DFT-PBEsol gives zinc-blende ZnSe (No. 216) a bulk modulus K of 65 GPa. Experiment gives it a bulk modulus of 64 GPa. DFT-PBEsol gives Pb5HgS3Te3 (P3m1) a formation enthalpy of -0.20 eV atom⁻¹. DFT-PBE predicts that Pr2Co2Pt6As (Amm2) has a lattice parameter a of 4.276 Å, a b-axis lattice constant of 16.55 Å and a c-axis lattice parameter of 5.581 Å. DFT-PBEsol gives Pb2SbNbO6 (No. 25) (in the Pb2SbVO6 lattice) a mean distance between the niobium site and the 5 closest atoms of 1.936 Å. DFT-r2SCAN predicts that SnSi2Ge3 (No. 44) (uniaxial strain ∥ [001]: -0.5%) has a lowest q = 0 optical phonon frequency ν_opt (minus sign if imaginary) of 73.18 cm-1. DFT (LDA) predicts that InAl4BN6 (No. 156) has a calculated min. direct gap of 1.409 eV. DFT-PBE gives Ba2LaRuS6 (No. 148) (pressurized to 1.5 GPa) a volume per atom of 25.5 Å³/atom. revPBE gives CsAuF2 (No. 166) a volume per atom of 21.3 Å³/atom. HSE06@PBE predicts that Be2ZnCl6 (C222) has a calculated bandgap of 6.29 eV. PBE+D3(BJ) predicts that tungsten trisulfide (No. 127) has a calculated min. direct gap of 1.077 eV. MS2 gives a two-dimensional structure of InSbSe3 (in the BiSbSe3 lattice) a calculated min. direct gap of 1.294 eV. PBE+D3(BJ) predicts that a two-dimensional structure of germanium diselenide (isotropic in-plane strain of +3.2%) has an ionization energy of 5.86 eV. DFT-PBEsol predicts that Zn2BiNbN4 (No. 6) ((010) biaxial strain, ε = +0.75%) has a lattice parameter a of 5.370 Å, a b-axis lattice constant of 3.167 Å, a c-axis lattice parameter of 6.235 Å, a ρ of 7.654 g cm⁻³, a nearest-neighbor distance averaged over all atoms of 2.009 Å and a distance from nitrogen to the closest atom in its first coordination shell of 1.812 Å. PBE+D3(BJ) gives VMo3S8 (P-6m2) (remark: doubtful) a volume per atom of 17.0 Å³/atom. PET-MAD-S 1.6+D3(BJ) (machine-learned potential) gives zinc-blende gallium antimonide (No. 216) ((001) biaxial strain, ε = +1%) a volume per atom of 28.7 Å³/atom. DFT-r2SCAN predicts that K4AgAuBi2 (No. 12) ((100) biaxial strain, ε = -0.5%) has a longest Au–neighbour distance in the first coordination sphere of 2.763 Å and a perpendicular strain ε⊥ along the (100) normal of 0.429 %. PBE+U gives tetragonal lead titanate (No. 99) (remark: doubtful: it relaxed to a cell whose proportions differ from the given one's by over 8%) a volume per atom of 14.1 Å³/atom. In the lab, PbTiO3 (P4mm) shows a volume of 12.67 Å³/atom (158 K, diffraction). DFT (LDA) predicts that ZnNiO2 (No. 166) (in the CdNiO2 lattice) has a net magnetization of 0.50 μB/atom. DFT-PBEsol gives smithsonite (zinc carbonate) (in the NiCO3 lattice) a calculated min. direct gap of 4.551 eV. DFT-PBEsol gives Lu2Pd2Si (No. 127) a volume per atom of 18.9 Å³/atom. PET-OMAD-S (machine-learned potential) predicts that HfTaC2 (No. 8) has a volume per atom of 11.5 Å³/atom. PBE+D3(BJ) predicts that AlVO2Se2 (No. 187) (in the GaVO2Se2 lattice) has a DOS spin polarization near EF of -31.80 % and a largest local magnetic moment (spin contribution) of 0.406 μ_B. DFT-PBEsol gives NbWCo6 (No. 187) a DOS within ~0.2 eV of EF of 0.969 states/eV per atom, a Voigt–Reuss–Hill shear modulus of 144.5 GPa, a Young's modulus (Voigt–Reuss–Hill average) of 371.8 GPa, an elastic stiffness c11 of 490.6 GPa, an elastic stiffness c12 of 202.4 GPa and an elastic stiffness c13 of 169.2 GPa. DFT-r2SCAN gives Cr3TaCN3 (No. 156) a volume per atom of 8.9 Å³/atom. rigid-ion Morse (force field) predicts that Mg3ZnO4 (No. 156) ((11-20) biaxial strain, ε = -3%) has an E(ε) − E(0) of 6.176 meV/atom and an avg. in-plane stress (+ = tension) of -2.302 GPa. DFT-PBE predicts that tantalum pentoxide (No. 8) (uniaxial strain ∥ [001]: +0.8%) has a longest Ta–neighbour distance in the first coordination sphere of 2.291 Å and an average transverse strain of -0.188 %. DFT-PBE predicts that Ta2NbCN2 (No. 156) has a ρ × λ parallel to the c axis of 105.2 10⁻¹⁶ Ω m². DFT-PBE predicts that Pb2HfZrO6 (No. 123) (pressurized to 16 GPa) has a volumetric strain of -7.945 %. AM05 predicts that Ta2V2GeSi7 (No. 44) has a DOS within ~0.4 eV of EF of 0.354 states/eV per atom. AM05 predicts that Heusler Co2FeGa has a net magnetization of 1.25 μB/atom. Experimentally, it has a saturation moment per atom of 1.26 μB. DFT-PBE predicts that AgZrS2 (R3m) (on the lattice of LiZrS2) has a lowest q = 0 optical phonon frequency ν_opt (minus sign if imaginary) of 70.44 cm-1. rev-vdW-DF2 predicts that VReS4 (No. 187) has a volume per atom of 16.9 Å³/atom.